Simulation summary

According to DFT-PBE, a (10-10)-oriented surface of Ta₂NbN₃ (P-62m) (4.4 Å thick film) has a computed Eg of 0.0 eV. According to vdW-DF-C09, Sn₃PbGe₄Si₄ (P1) has a computed Eg of 0.0 eV. According to PBE+D3(BJ), a 2D slab of ordered Sb₂Se₁.₅Te₁.₅ (Pm) (1 ML) has a computed Eg of 0.5 eV. In experiments on bulk Sb2Se1.5Te1.5 (alloy), the optical gap is 0.09 eV (optical properties). At the HSE06@PBE level, orthorhombic MgSiN₂ (Pna2₁) shows a computed Eg of 5.5 eV. Measurements on MgSiN2 (Pna21) find a band gap of 5.6 eV (wurtzite-type superstructure, orthorhombic, powder, X-ray absorption and emission spectroscopy). At the HSEsol level, a (11-20)-oriented surface of ordered PbTe₀.₅S₀.₅ (R-3m) (8.7 Å thick film) shows a computed Eg of 1.6 eV. According to revPBE+D3(BJ), the (0001) surface of corundum-type In2O3 (R-3c) (4.9 Å film) has a computed Eg of 1.3 eV. Experimentally, bulk In2O3 (corundum (α), R-3c) has an optical gap of 3.7 eV. According to DFT-PBE, the (110) surface of Fe3Al (Fm-3m) (6.1 Å film) has a computed Eg of 0.0 eV. Experiment gives bulk Fe3Al (Fm-3m) a band gap of 0 eV (metallic, no gap). According to HSE06@PBE, a 2D slab of In₂Ga₄Se₃S₃ (Cm) (thickness of 2 layers) has a computed Eg of 2.3 eV. At the GLLB-SC level, NaInO₂ (R-3m) shows a computed Eg of 4.2 eV. As measured, it has a band gap of 3.9 eV (rhombohedral delafossite, powder, diffuse reflectance spectroscopy). According to DFT-PBE, Al₂B₂N₃P (Cm) has a computed Eg of 0.0 eV. At the DFT-HSE06 level, In₂S₃ (Imm2) shows a computed Eg of 1.8 eV. As measured, In2S3 (I41/amd) has a band gap of 2.1 eV. According to HSE06@PBE, La2S3 (Pnma) has a computed Eg of 1.7 eV. Experimentally, La2S3 (phase not stated) has a band gap of 2.8 eV.